DFT results

## rutile-type rhodium(IV) oxide
DFT-r2SCAN results
V/N: 10.4 Å3/atom

## Ti2Mo2CN [I-4m2]
PET-OMAD-S (machine-learned potential) results
V/N: 12.3 Å3/atom

## Ta2TiC3 [C2/m]
PET-OMat-S (machine-learned potential) results
V/N: 10.9 Å3/atom

## TiNbRu2 [Fm-3m]
DFT-PBEsol results
V/N: 14.8 Å3/atom

## AlB3N2AsP [Cm]
DFT-r2SCAN results
V/N: 14.8 Å3/atom

## zinc-blende GaP [F-43m]
PET-OMat-S (machine-learned potential) results
V/N: 20.9 Å3/atom
lab value: volume 20.24 Å³/atom (diffraction)

## germanium-I
GFN1-xTB (tight binding) results
V/N: 24.4 Å3/atom
lab value: volume 22.63 Å³/atom (298 K, diffraction)

## Ti2Nb2MnFe7 [P3m1]
PET-OMat-S (machine-learned potential) results
V/N: 12.8 Å3/atom

## Hf2CN [C2/m]
DFT-PBE results
V/N: 12.2 Å3/atom

## Pt3Au [Pm-3m]
EAM (force field) results
V/N: 16.1 Å3/atom

## K2Se3 [Cmc21]
PET-MAD-S 1.6 (machine-learned potential) results
V/N: 31.1 Å3/atom
lab value: volume 30.89 Å³/atom (diffraction)

## ZnGeO3 [C2/m]
DFT-PBE results
V/N: 11.0 Å3/atom

## ThAsTe [P4/nmm]
DFT-r2SCAN results
V/N: 27.7 Å3/atom

## Hf2VRh [P4/mmm]
DFT-PBEsol results
V/N: 16.8 Å3/atom

## La2NiS4 [I4/mmm]
DFT-PBE results
V/N: 23.2 Å3/atom

## Hf3SiO8 [Immm]
DFT-r2SCAN results
V/N: 11.3 Å3/atom

## NaLi2AgCl4 [R3m]
PET-OMat-S (machine-learned potential) results
V/N: 19.9 Å3/atom

## Tl6TaNbS4Se4 [Cmm2]
MACE-MPA-0 (machine-learned potential) results
remark: doubtful: it relaxed to a cell whose proportions differ from the given one's by over 8%
V/N: 30.4 Å3/atom

## B2 PtAl [Pm-3m]
DFT-PBE results
V/N: 14.7 Å3/atom

## GaAlN2 [R3m]
DFT-r2SCAN results
V/N: 10.9 Å3/atom

## AgCuAl [Imm2]
DFT-PBEsol results
V/N: 14.1 Å3/atom

## In4AlGaSb6 [Pm]
DFT-r2SCAN results
V/N: 33.1 Å3/atom

## ferroelectric orthorhombic hafnium(IV) oxide
DFT-PBEsol results
V/N: 11.1 Å3/atom
lab value: HfO2 (P21/c): volume 11.53 Å³/atom (diffraction)

## Na4Ni2AlGaF14 [C2/m]
DFT-PBEsol results
remark: not the ground state
V/N: 12.0 Å3/atom